DFT results

formula & space group & system & experiment & functional & result \\
\hline
Sr2TiSnO6 & Fm-3m & on the lattice of Sr2ZrSnO6 & - & DFT-r2SCAN & calculated lowest direct band-gap energy E_dir 3.112 eV \\
rhombohedral CdSiN2 & R3m & - & - & MACE-MPA-0 (machine-learned potential) & average volume per atom 12.6 Å³/atom \\
BeCd3S3Se & R3m & on the lattice of BeZn3S3Se & - & DFT-PBEsol & calculated electronic band gap 1.23 eV \\
monoclinic SnGe7Si4 & Cm & - & - & MACE-MPA-0 (machine-learned potential) & lowest zone-centre optic mode frequency (negative when imaginary) 70.79 cm^-1 \\
In3Ga2AlSb6 & Cm & -0.75% biaxial strain in the (001) plane & - & DFT-PBEsol & lattice parameter a 23.07 Å; unit-cell parameter b 4.444 Å; lattice parameter c 7.772 Å; density ρ 5.479 g/cc; mean nearest-neighbor separation 2.698 Å; shortest center-to-vertex distance in the Al coordination polyhedron 2.646 Å \\
cubic BaZrO3 & Pm-3m & -1% biaxial strain in the (110) plane & unstrained BaZrO3 (Pm-3m): volume 14.73 Å³/atom (diffraction) & DFT-PBEsol & average volume per atom 14.5 Å³/atom \\
orthorhombic BaSrHfTiO6 & Pmmm & (100) biaxial strain, ε = -2% & - & HSE03 & calculated electronic band gap 3.76 eV \\
tetragonal SrO2 & I4/mmm & - & - & MACE-MPA-0 (machine-learned potential) & VRH shear modulus G 40.38 GPa; Young's modulus E in the Hill approximation 104.2 GPa; second-order elastic constant C11 151.8 GPa; second-order elastic constant C12 52.55 GPa; second-order elastic constant C13 48.72 GPa; second-order elastic constant C33 142.3 GPa \\
tetragonal InBP2 & P-4m2 & (001) biaxial strain, ε = +1.5% & - & DFT-r2SCAN & ε⊥ (normal to the (001) plane) -0.961 % \\
Li4TiCO6 & C2 & -1% biaxial strain in the (001) plane & - & MACE-MPA-0 (machine-learned potential) & average volume per atom 10.4 Å³/atom \\
monoclinic Ti5S8 & C2/m & (001) biaxial strain, ε = -1.2% & - & DFT-r2SCAN & mean density of states in a window of roughly ±0.4 eV centred on EF 0.515 states/eV per atom; energy difference ΔE with respect to the unstrained lattice 3.109 meV/atom; mean in-plane stress (negative in compression) -2.048 GPa \\
KCdF3 & Pm-3m & on the lattice of KMnF3 & - & DFT-PBEsol & VRH shear modulus G 26.75 GPa; Young's modulus E in the Hill approximation 74.92 GPa; second-order elastic constant C11 240.7 GPa; second-order elastic constant C12 68.06 GPa; second-order elastic constant C44 8.78 GPa; Poisson's ratio (Hill) 0.401 \\